ordered ZnTe$_{0.5}$S$_{0.5}$ (P$\bar{4}$m2, No. 115) was studied in r²SCAN+rVV10, where its shear elastic modulus equals 29 GPa and its Young's modulus E equals 75 GPa.

PrHfF$_{7}$ (P2$_{1}$, No. 4) was studied in r²SCAN0, where its ε$_{s}$ equals 6.4.

Within linear response in r²SCAN, Ho$_{3}$IrB$_{7}$ (Cmcm, No. 63) is found to have an electron-phonon coupling strength of 0.27.

CaLu$_{2}$O$_{4}$ (Cmcm, No. 63) was studied in HSE06, where its calculated E$_{g}$ (direct) equals 4.97 eV.

Within r²SCAN+rVV10, DyTiSbO$_{6}$ (P312, No. 149) (remark: 4f moments left out) is found to have a magnetic moment per atom of 0.00 Bohr magnetons per atom.

Within PBEsol, a (11$\bar{2}$2) slab of SrPd$_{6}$Sn$_{4}$ (P$\bar{6}$m2, No. 187) is found to have a surface energy γ of 1.07 J m⁻².

Within rev-vdW-DF2, TaSe$_{5}$ (Cmcm, No. 63) is found to have a mass density of 6.44 g cm⁻³, an E$_{hull}$ (compound itself excluded from the hull) of 63 meV/atom and a N(E$_{F}$) of 0.32 per eV per atom.

Within r²SCAN, with independent particles, TiNiSi-type MnCoSi is found to have a film k at 193 nm of 1.84, a film refractive index at 193 nm of 1.88 and a thickness for OD 3 at 193 nm of 58 nm.

Within r2SCAN, Gd2TiO5 (Pnma) (remark: without scattering by spins) is found to have a lattice thermal conductivity along the a axis at 300 K from the Boltzmann transport equation with r2SCAN of 5.25 W/m·K, a lattice thermal conductivity along the b axis at 300 K (BTE, r2SCAN) of 9.37 W/m·K, a c-axis lattice thermal conductivity at 300 K from the Boltzmann transport equation with r2SCAN of 5.51 W/m·K, a mean κ$_{lat}$ at 300 K with no phonon–isotope scattering (r2SCAN phonon BTE) of 6.76 W/m·K and a lattice thermal conductivity along the most conductive direction at 300 K (BTE, r2SCAN) of 9.37 W/m·K.

Experiment gives LiNbO2 (P63/mmc) a volume of 9.66 Å³/atom (diffraction). Within r²SCAN+rVV10, layered LiNbO$_{2}$ is found to have a volume of 9.4 Å³ per atom.

Within r2SCAN, MnFeB3 (Cmcm) is found to have a mass density of 6.04 g cm⁻³, an E$_{hull}$ (compound itself excluded from the hull) of 29 meV/atom, a cohesive energy per atom of 5.57 eV atom⁻¹ and a N(E$_{F}$) of 0.25 per eV per atom.

Within PBEsol, Sc5Al4 (P63/mcm) is found to have a lowest principal resistivity ρ$_{min}$ at 300 K (phonon scattering only) of 73.20 μΩ cm, a resistivity anisotropy ρ$_{max}$/ρ$_{min}$ of 3.46, a phonon-limited electrical resistivity at 77 K from the Ziman formula of 21.05 μΩ cm, a phonon-limited TCR at 300 K of 0.368 % per K, a Drude transport lifetime τ$_{tr}$ at T = 300 K of 10.0 fs and a plasma frequency (PBEsol) of 1.87 eV.